Simulation summary

Fe3IrSi4 in R3
functional: rMS-RPBEl
DOS near E_F (about ±0.2 eV): 0.726 states/eV per atom
spin polarisation in the vicinity of the Fermi level: -36.77 %
largest atomic spin magnetic moment: 1.026 Bohr magnetons

MnPt4Cd3 in Pmmm, #47
functional: HSE06
cell volume per atom: 16.7 Å³ per atom

HfCu6Sb in P4/mmm, #123
functional: r2SCAN
DOS near E_F (about ±0.2 eV): 0.326 states/eV per atom

CaLa2ZrO6 in R-3, #148
functional: MACE-MPA-0 (machine-learned potential)
min. optical phonon freq. at Γ (imag. as negative): 92.74 1/cm

Hf3Mn3Ru4Ir2 in P4/mmm, #123
functional: r2SCAN
heat of formation: -0.59 eV per atom

Zr2PtNiSi2 in R3m, #160
functional: LDA
heat of formation: -0.96 eV per atom

CsPbIBr2 in Cmc2_1, #36
functional: r2SCAN
heat of formation: -1.51 eV per atom

α-quartz SiO2 in P3_221, #154
functional: MVS
remark: doubtful
directional harmonic mean hole mass ⟨1/m_h*⟩⁻¹: 3.590 m0

Hf6SnSi in Pm-3
functional: PBEsol
cell volume per atom: 20.0 Å³ per atom

Ba3GeTe4 in P4/mmm, #123
functional: MACE-MPA-0 (machine-learned potential)
bulk modulus B_0: 32 GPa

Si2CN4 in Aea2, #41, +1% axial strain in the [010] direction
functional: r2SCAN
cell volume per atom: 13.2 Å³ per atom

Mo3ReS6Te2 in Imm2, #44, (010) in-plane biaxial strain of +1.5%
functional: LDA
DOS near E_F (about ±0.4 eV): 0.343 states/eV per atom

Fr2PtH4 in I4/mmm, #139
functional: PBEsol
G_VRH: 4.75 GPa
E_Hill: 12.76 GPa
C11: 15.52 GPa
C12: 11.51 GPa
C13: 11.25 GPa

Au2CuSn in Fm-3m, at 6 GPa
functional: PET-OMat-S (machine-learned potential)
cell volume per atom: 17.3 Å³ per atom

HfV2C2 in C2
functional: v2-sregTM
DOS near E_F (about ±0.4 eV): 0.548 states/eV per atom

ordered Hf1.5Zr0.5As2O in Amm2, #38
functional: MACE-MPA-0 (machine-learned potential)
min. optical phonon freq. at Γ (imag. as negative): 22.42 1/cm

Ta3ReS8 in P-6m2, #187, (0001) in-plane biaxial strain of +1.5%
functional: r²SCAN+D3(BJ)
a: 3.354 Å
c lattice constant: 24.15 Å
volumetric mass density: 6.953 g/cm^3
⟨d_NN⟩: 2.457 Å
shortest Ta–neighbor distance in the first coordination shell: 2.469 Å
maximum first-shell Ta–neighbour separation r_max: 2.480 Å

Mg2Zn2S3Te in Pmmm
functional: r2SCAN
cell volume per atom: 18.9 Å³ per atom

In5N2Sb3 in Imm2
functional: PET-OMAD-S (machine-learned potential)
cell volume per atom: 25.2 Å³ per atom

SrO in P63/mmc
functional: HSE06
calculated band gap: 4.51 eV
measured: SrO (Fm-3m): band gap 5.7 eV

Cr3Si-type Mo3Si, -3% axial strain in the [001] direction
functional: M11-L
remark: doubtful
DOS near E_F (about ±0.2 eV): 0.438 states/eV per atom

MoPt3 in P6_3/mmc, #194
functional: HSE06
DOS near E_F (about ±0.2 eV): 0.511 states/eV per atom
G_VRH: 113.0 GPa
E_Hill: 300.8 GPa
E − E(Pmmn): 50.38 meV atom⁻¹
VRH Poisson's ratio: 0.331
longitudinal acoustic velocity (polycrystalline average): 4.878 km s⁻¹

RuCoNi2Si8 in R-3m, #166, under 6 GPa
functional: vdW-DF3-opt2
DOS near E_F (about ±0.4 eV): 0.257 states/eV per atom

Li8ZrSnO8 in Amm2, #38
functional: MACE-MPA-0 (machine-learned potential)
heat of formation: -2.24 eV per atom

ordered Sr2Cu2Te0.5S0.5Se2 in P-1, #2
functional: MS2
remark: doubtful: it includes the strain energy of another functional's geometry
heat of formation: -1.13 eV per atom

CaVCrB6 in Imm2, #44, (001) in-plane biaxial strain of +0.8%
functional: HSE06
calculated band gap: 0.00 eV

CsInBiH in P3m1, #156
functional: MACE-MPA-0 (machine-learned potential)
remark: without LO-TO splitting
highest phonon wavenumber at q = 0 (without LO–TO splitting): 1346 1/cm

Pd3Ag2Sn in Cmmm, #65
functional: PET-OMat-S (machine-learned potential)
heat of formation: -0.30 eV per atom

ScO2 in C2/m, -2.4% biaxial strain in the (001) plane
functional: PBEsol
cell volume per atom: 10.1 Å³ per atom

C3H3N7S3 in P-1, #2
functional: HSE06+D3(BJ)
calculated minimum direct energy gap: 1.735 eV

PdPtCu4Zn6 in I4/mmm, #139
functional: PBEsol
heat of formation: -0.25 eV per atom

thiourea (CH4N2S) in Pnma, #62, under 4 GPa
functional: SG4
average electron effective mass: 1.26 m0